We ran HSE06 on MgMn6Nb4O18 (space group P3) and found that its theoretical least direct gap is 1.35 eV. We ran HSE06 on Eu3BeO5 (space group Pnma) and found that its theoretical least direct gap is 0.53 eV. When Fe$_4$Ta$_2$O$_9$ (space group Cc) is calculated with HSE06, the theoretical least direct gap is 3.05 eV and the theoretical band gap with spin-orbit coupling is 3.02 eV. When Y$_2$MnS$_4$ (space group Fd-3m) is calculated with HSE06, the theoretical least direct gap is 2.53 eV. When Cs4HSeCl (space group I4mm) is calculated with HSE06, the theoretical least direct gap is 3.01 eV and the theoretical band gap with spin-orbit coupling is 2.87 eV. When Sr6SeS5 (space group C2/m) is calculated with GW (G₀W₀@r2SCAN), the theoretical least direct gap is 4.74 eV, the quasiparticle weight at valence top is 0.78, the quasiparticle weight at conduction bottom is 0.83, the theoretical band gap with spin-orbit coupling is 4.24 eV and the theoretical least direct gap with spin-orbit coupling is 4.71 eV. We ran HSE06 on Mn$_2$AtBr$_3$ (space group P-3m1) and found that its theoretical least direct gap is 3.31 eV and its theoretical band gap with spin-orbit coupling is 2.73 eV. We ran HSE06 on LuCo(CO$_3$)$_2$ (space group R-3) and found that its theoretical least direct gap is 2.18 eV. We ran r2SCAN+rVV10 on C11H9ClN2O2 (space group P-1) and found that its theoretical least direct gap is 3.18 eV. When cubic Cu$_3$B$_7$O$_{13}$Br boracite is calculated with r²SCAN, the theoretical least direct gap is 0.94 eV. When YbOBr (space group P4/nmm) is calculated with HSE06, the theoretical least direct gap is 3.61 eV. We ran HSE06 on orthorhombic cesium rubidium hafnium oxide (CsRbHfO3) (space group Cmcm, #63) and found that its theoretical least direct gap is 4.85 eV, its theoretical band gap with spin-orbit coupling is 4.82 eV and its theoretical least direct gap with spin-orbit coupling is 4.83 eV. When pyrochlore Sm$_2$Sn$_2$O$_7$ is calculated with HSE06 (remark: 4f levels left out), the theoretical least direct gap is 4.51 eV, the theoretical band gap with spin-orbit coupling is 4.49 eV and the theoretical least direct gap with spin-orbit coupling is 4.49 eV. When Ba$_6$PdSe$_5$ (space group C2/m) is calculated with HSE06, the theoretical least direct gap is 2.23 eV and the theoretical band gap with spin-orbit coupling is 2.12 eV. When Tl$_2$Cu$_3$RhF$_{12}$ (space group C2/m) is calculated with HSE06, the theoretical least direct gap is 1.57 eV. When KAgCoBr$_4$ (space group I-4) is calculated with HSE06, the theoretical least direct gap is 3.57 eV. We ran HSE06 on AcMgPbI (space group R-3m) and found that its theoretical least direct gap is 1.31 eV, its theoretical band gap with spin-orbit coupling is 0.61 eV and its theoretical least direct gap with spin-orbit coupling is 1.19 eV. We ran GW (G₀W₀@r2SCAN) on SiO2 (space group Fd-3m) and found that its theoretical least direct gap is 9.31 eV, its quasiparticle weight at valence top is 0.83 and its quasiparticle weight at conduction bottom is 0.90. Experimentally, SiO2 (P42/mnm) has an optical gap of 8.75 eV (single crystal, 290 K, optical absorption threshold). We ran HSE06 on Na$_8$Fe$_2$O$_7$ (space group P2$_1$/c) and found that its theoretical least direct gap is 3.48 eV. When LiPbBiF8 (space group I-4) is calculated with HSE06, the theoretical least direct gap is 4.07 eV, the theoretical band gap with spin-orbit coupling is 4.03 eV and the theoretical least direct gap with spin-orbit coupling is 4.03 eV. When BaZn$_3$In$_2$O$_7$ (space group P6$_3$mc) is calculated with r²SCAN, the theoretical least direct gap is 1.55 eV. When KBaVF6 (space group P3m1) is calculated with HSE06, the theoretical least direct gap is 3.68 eV. We ran r²SCAN on Ba$_2$AuF$_6$ (space group Cmce) and found that its theoretical least direct gap is 2.77 eV and its theoretical band gap with spin-orbit coupling is 1.12 eV. When HgCrAsO6 (space group P312) is calculated with HSE06, the theoretical least direct gap is 1.32 eV.